Simulation summary

We ran DFT-HSE06 on the (100) face of BeAg₂SnS₄ [I4̄2m, no. 121] (13.1 Å thick layer) and found that its ionization energy is 5.84 eV.
When the (010) face of Be₂Zn₃SSe₄ [Cm, no. 8] (3.8 Å thick layer) is calculated with DFT-PBEsol, the ionization energy is 6.06 eV.
We ran DFT-r2SCAN on the (112̄0) face of CsIF₆ (cesium hexafluoroiodate(V)) [R3̄, no. 148] (16.2 Å thick layer) and found that its ionization energy is 7.66 eV.
When the (112̄0) face of InGaF₆ [R3̄, no. 148] (7.8 Å thick layer) is calculated with GAM, the ionization energy is 9.56 eV.
We ran HSE03 on the (100) face of MgZn₂SSe₂ [I4̄m2, no. 119] (4.0 Å thick layer) and found that its ionization energy is 6.55 eV.
When an atomically thin sheet of SnO₂ (stannic oxide) [P3̄m1, no. 164] (layer count 1) is calculated with rev-vdW-DF2, the ionization energy is 8.58 eV. As measured, SnO2 (rutile, P42/mnm) has an ionisation energy of 8.5 eV.
We ran r2SCAN+rVV10 on an atomically thin sheet of W₂SeTe₃ [P2/m, no. 10] (number of layers: 2) and found that its ionization energy is 4.67 eV.
We ran DFT-r2SCAN on the (110) face of SrAuAs [I4₁md, no. 109] (4.6 Å thick layer) and found that its ionization energy is 3.53 eV.
We ran TM on the (100) surface of In5GaSb6 [C2] (13.7 Å film) and found that its ionization energy is 4.54 eV.
We ran vdW-DF3-opt1 on the (100) face of Cs₂PbCl₂Br₂ [I4/mmm, no. 139] (14.0 Å thick layer) and found that its ionization energy is 5.48 eV.
We ran HSEsol+SOC on the (101̄0) face of RbAgF₂ [R3̄m, no. 166] (11.8 Å thick layer) and found that its ionization energy is 4.99 eV.
We ran HSE06+D3(BJ) on an atomically thin sheet of Sn₄PtS₅Se₅ [Cm, no. 8] (layer count 1) (remark: doubtful) and found that its ionization energy is 6.53 eV.
When the (110) face of Zn₂ZrF₈ [C2/m, no. 12] (11.2 Å thick layer) is calculated with DFT-PBEsol, the ionization energy is 8.75 eV.
When the (110) face of BeCN₂ [I4̄2d, no. 122] (5.4 Å thick layer) is calculated with DFT-PBEsol, the ionization energy is 6.65 eV.
When the (010) face of CsBF₄ (caesium tetrafluoroborate) [Pnma, no. 62] (8.7 Å thick layer) is calculated with HISS, the ionization energy is 10.88 eV.
We ran DFT-HSE06 on the (010) face of Sc₃AsTe₃ [P2₁/m, no. 11] (9.9 Å thick layer) (remark: doubtful: this k-mesh is coarse for a metal) and found that its ionization energy is 5.53 eV.